First-principles data

rev-vdW-DF2 gives marcasite-type FeSe2 a volume per atom of 16.5 Å^3/atom. In experiments on it, the volume is 16.58 Å³/atom (diffraction).
revPBE predicts that C16 Zr2Ni [I4/mcm] has a spin magnetic moment of Ni of 0.00 μ_B.